CrMn2Te6 [#12]; HSE06; theoretical VBM–CBM gap 0.00 eV
NiPdFe [#12]; r²SCAN; theoretical VBM–CBM gap 0.00 eV
AsS [P63/mmc]; HSE06+D3(BJ); theoretical VBM–CBM gap 0.00 eV; vs expt.: AsS (α-realgar, P21/c): band gap 2.4 eV
CoGe [#216]; HSE12s; theoretical VBM–CBM gap 0.00 eV; vs expt.: CoGe (P213): band gap 0 eV (metallic, no gap)
InZr6Hf [#65], Cmmm order; r²SCAN; theoretical VBM–CBM gap 0.00 eV
SnTiBa2O6 [#225]; r²SCAN; theoretical VBM–CBM gap 3.40 eV
InHf2C MAX phase [#194], -1% uniaxial strain along [1-100]; r²SCAN; theoretical VBM–CBM gap 0.00 eV; vs expt.: unstrained InHf2C (211 MAX phase, P63/mmc): band gap 0 eV (a metal, no gap)
Al4BAs5 [#119]; HSE06; theoretical VBM–CBM gap 1.63 eV
RbCaSbBr6 [P-31m]; PBEsol0; theoretical VBM–CBM gap 2.45 eV
FeV5 [#65]; r²SCAN; theoretical VBM–CBM gap 0.00 eV
Ga3OsMg2 [#166]; HSE06; theoretical VBM–CBM gap 0.00 eV
TaLa3S7 [#63], +1% biaxial strain in the (001) plane; HSE06; theoretical VBM–CBM gap 2.00 eV
AlCo4U [#216]; HISS; theoretical VBM–CBM gap 0.00 eV
Ga3InPNSb2 [#25], on the lattice of InGa3PNAs2; r²SCAN; theoretical VBM–CBM gap 0.00 eV
HgCa2O3 [#71]; HSE06; theoretical VBM–CBM gap 1.79 eV
Hf2GeSiO8 [I-4], +1% biaxial strain in the (001) plane; HSE06@PBE; theoretical VBM–CBM gap 6.46 eV
Ge2BiO3 [#12]; LDA; theoretical VBM–CBM gap 0.00 eV
SnNa2SeTe [#11]; BLYP; theoretical VBM–CBM gap 0.97 eV
InCu2TlCl6 [#148], -0.75% uniaxial strain along [11-20]; evGW0@PBEsol; theoretical VBM–CBM gap 3.29 eV
Mo2W2Nb3 [#166]; HISS; theoretical VBM–CBM gap 0.00 eV
HfZrSr2O6 [#12]; HSE06; theoretical VBM–CBM gap 5.38 eV
Cu2Pd3W [#123], -2% biaxial strain in the (001) plane; PBEsol; theoretical VBM–CBM gap 0.00 eV
MoV2Si2 [#127]; LDA; theoretical VBM–CBM gap 0.00 eV
Pt18Fe4CrV [#139], -0.8% biaxial strain in the (001) plane; PBEsol (remark: not the ground state); theoretical VBM–CBM gap 0.00 eV
ZrSn2PtSe8 [P2/m], at 2 GPa; r²SCAN+D3(BJ); theoretical VBM–CBM gap 0.27 eV
Zr2HfS5Te [#1], P1 order with 44% unlike pairs; HSE06+D3; theoretical VBM–CBM gap 1.39 eV
Ni4Hf3 [#139], on the lattice of Ti3Ni4; AM05; theoretical VBM–CBM gap 0.00 eV
BiZn2CdSb [#164], -1% biaxial strain in the (0001) plane; HSE06; theoretical VBM–CBM gap 0.00 eV
C6H4F8N2O6 [P-1], +1.6% biaxial strain in the (100) plane, other dimensions held; AK13; theoretical VBM–CBM gap 4.67 eV
BiSe2 [C2/m]; GLLB-SC; theoretical VBM–CBM gap 1.48 eV
CrSrF4 [#140], spins ferromagnetic; PBEsol+U; theoretical VBM–CBM gap 3.50 eV
PbSi4C3Ge2 [#44]; rev-vdW-DF2; theoretical VBM–CBM gap 0.00 eV